Simulation summary

1. zinc-blende CdTe (F-43m): PET-OMat-S (machine-learned potential) bulk modulus 34 GPa [experimental value: bulk modulus = 42 GPa (zincblende, powder, high-pressure XRD)]
2. SnCSi10 (Cm, monoclinic): DFT-PBE bulk modulus 88 GPa
3. MgZnF4 (I41md): DFT-PBEsol bulk modulus 104 GPa
4. FePt2Ni (Pmmm, orthorhombic): MACE-MPA-0 (machine-learned potential) bulk modulus 214 GPa
5. AlGaAs2 (Cm): DFT-PBEsol bulk modulus 72 GPa
6. chalcopyrite ZnSiP2: MACE-MPA-0 (machine-learned potential) bulk modulus 92 GPa [experimental value: bulk modulus = 97.5 GPa (powder)]
7. Sc8AlInN10 (P-1, triclinic): MACE-MPA-0 (machine-learned potential) bulk modulus 199 GPa
8. Pb2TiVO6 (P4/mmm, tetragonal): SevenNet-l3i5 (machine-learned potential) bulk modulus 163 GPa
9. CsRbH2 (R-3m): DFT-PBEsol bulk modulus 12 GPa
10. SnS2 (Fd-3m): SevenNet-l3i5 (machine-learned potential) bulk modulus 36 GPa [experimental value: SnS2 (P-3m1): bulk modulus = 27.9 GPa]
11. Cs2PbSnI4Br2 (Pmmm, orthorhombic): SevenNet-l3i5 (machine-learned potential) bulk modulus 18 GPa
12. La3Te2S (I4/mmm, tetragonal): PET-OMAD-S (machine-learned potential) bulk modulus 61 GPa
13. BiSbSeTe2 (Pm, monoclinic): PET-OMAD-S+D3(BJ) (machine-learned potential) bulk modulus 44 GPa
14. Ag3CuI4 (P-43m, cubic): DFT-PBE bulk modulus 29 GPa
15. SnSi3O8 (Immm): MACE-MPA-0+D3(BJ) (machine-learned potential) bulk modulus 262 GPa
16. Al (I4/mmm, tetragonal): DFT-PBEsol bulk modulus 82 GPa [experimental value: Al (Fm-3m): bulk modulus = 75.2 GPa]
17. Al3GaSb2Bi2 (C2, monoclinic): PET-OMat-S+D3(BJ) (machine-learned potential) bulk modulus 47 GPa
18. ZnSnO3 (C2/m, monoclinic): DFT-PBE bulk modulus 71 GPa
19. AlGa3PAs2Sb (Cm, monoclinic): DFT-PBE bulk modulus 60 GPa
20. In4ScAlN6 (Cm, monoclinic): MACE-MPA-0 (machine-learned potential) bulk modulus 121 GPa
21. NbW3C4 (Pm-3m): PET-MAD-S 1.6 (machine-learned potential) bulk modulus 320 GPa
22. zinc-blende SiGe: Tersoff (force field) bulk modulus 86 GPa
23. Li2Ag2Sn2SbAs3 (Fmm2, orthorhombic): PET-OMat-S (machine-learned potential) bulk modulus 44 GPa
24. Cd3Zn2S3Se2 (R3m, rhombohedral): PET-MAD-S 1.6+D3(BJ) (machine-learned potential) bulk modulus 61 GPa